## Ge1 La1 Ta1, (100)-oriented slab, thickness: approx. 8 Å, indexing: ordered cell, substitution: Sc for outermost La
HSE06 hybrid DFT results
computed E_gap: 0.00 eV

## SrAgAuSnS4 [C2]
r2SCAN+D3(BJ) results
computed E_gap: 0.78 eV

## La1 Te4 Tl5 [C2/m, No. 12]
r2SCAN meta-GGA results
computed E_gap: 1.17 eV

## 2H-WS2 [P63/mmc]
optPBE-vdW results
computed E_gap: 1.13 eV
expt.: band gap 1.35 eV (indirect, bulk)

## S1 Sn1 [P2₁2₁2₁, No. 19], (001) slab, 8.3 Å thin film
HISS results
computed E_gap: 2.03 eV
expt.: bulk S1 Sn1 (orthorhombic (GeS-type, Pnma)): band gap 1.16 eV (single crystal, 20 K, x-polarised optical absorption)

## Na1 Rb1 S1 [P4/nmm, No. 129], (100) slab, 11.6 Å thin film
r2SCAN meta-GGA results
computed E_gap: 2.38 eV

## As1 Cd1 Sb1 Sn1 [R3m, No. 160], (11-20) slab, 4.4 Å thin film
DFT (PBEsol) results
computed E_gap: 0.84 eV

## Cu1 F3 Rb1, (100)-oriented slab, ≈12 Å thick, F → H substitution at the outermost F sites
r2SCAN meta-GGA results
computed E_gap: 0.00 eV

## Ca1 Sn2 Te3 [P-3m1, No. 164], (11-20) slab, 8.9 Å thin film
HSE06 hybrid DFT results
computed E_gap: 1.61 eV

## Ag4 As1 Sb3 Se8 [R-3m, No. 166]
DFT (PBEsol) results
computed E_gap: 0.00 eV

## Al4 As3 In1 Sb2 [Imm2, No. 44], (100) slab, 8.4 Å thin film
SCAN results
computed E_gap: 0.95 eV

## Au1 Ba1 Mg2 Si1 [I4mm, No. 107]
rMS-RPBEl results
computed E_gap: 0.00 eV

## Ni1 Rh1 Ta1 Zn1 [I-4m2, No. 119], (100) slab, 3.9 Å thin film
HSE06 hybrid DFT results
computed E_gap: 0.00 eV

## Ga1 In2 N1 Sb2 [P3m1, No. 156], (11-20) slab, 10.3 Å thin film
HSE06 hybrid DFT results
computed E_gap: 0.17 eV

## InAl2C [P63/mmc], (10-10) surface, 5.4 Å film
HSE06 hybrid DFT results
computed E_gap: 0.00 eV

## B4P2AsSb [Cm]
BEEF-vdW results
computed E_gap: 0.81 eV

## Al3 Pt2 Rh1, (110)-oriented slab, ≈8 Å thick, Al → Cu substitution at the outermost Al sites
HSE06 hybrid DFT results
computed E_gap: 0.00 eV

## Ge1 Si4 [I4₁/amd, No. 141], (001) slab, 13.7-Å-thick slab passivated with hydrogen
LAK results
computed E_gap: 1.44 eV
expt.: Si0.8Ge0.2 (alloy, amorphous): optical gap 1.62 eV (film, hydrogenated (a-Si1-xGex:H), glow discharge)

## In1 Ta4 [I4/m, No. 87], (001) slab, 3.5 Å thin film
r2SCAN+SOC results
computed E_gap: 0.00 eV

## I5 K3 Na2 [Immm, No. 71], (100) slab, 9.5 Å thin film
HSE12s results
computed E_gap: 4.28 eV

## YAu2Ga2 [P4/nmm], (100) surface, 6.4 Å film
MS1 results
computed E_gap: 0.00 eV

## MgLa2O4 [Cmce], (110) surface, 7.5 Å film
HSE06 hybrid DFT results
computed E_gap: 4.21 eV

## K2 Nb1 O4 Rb1 [I-42m, No. 121], (100) slab, 11.8 Å thin film
DFT (PBEsol) results
computed E_gap: 3.07 eV

## Pb7Se6Te [C2/m], (100) surface, 13.6 Å film
HISS results
computed E_gap: 1.45 eV

## Ti4AgZn [P4/mmm], (110) surface, 6.2 Å film
HSE06 hybrid DFT results
computed E_gap: 0.00 eV

## B1 N1 [P-6m2, No. 187]
DD-r2SCANH results
computed E_gap: 6.66 eV
expt.: optical gap 6.04 eV (deep-UV cryogenic micro-photoluminescence of the exciton)

## YAlC [Cmcm], (110) surface, 6.5 Å film
HSE06 hybrid DFT results
computed E_gap: 0.00 eV

## Co8 W1 [I4/mmm, No. 139], (001) slab, 5.2 Å thin film
HSE06 hybrid DFT results
computed E_gap: 0.00 eV

## Cu1 Ge6 Y2 [Amm2, No. 38]
DFT (PBEsol) results
computed E_gap: 0.00 eV

## Ag1 Au2 In1 Mg2 Y3 [Amm2, No. 38], (110) slab, 3.8 Å thin film
r2SCAN meta-GGA results
computed E_gap: 0.00 eV

## Ge3 Se2 Sn2 Te3 [R3m, No. 160]
HISS results
computed E_gap: 0.44 eV

## Br1 Ga1 S1 [Pmn2₁, No. 31], two-dimensional (2D) nanosheet, 2-layer
HSE06+D3 results
computed E_gap: 3.51 eV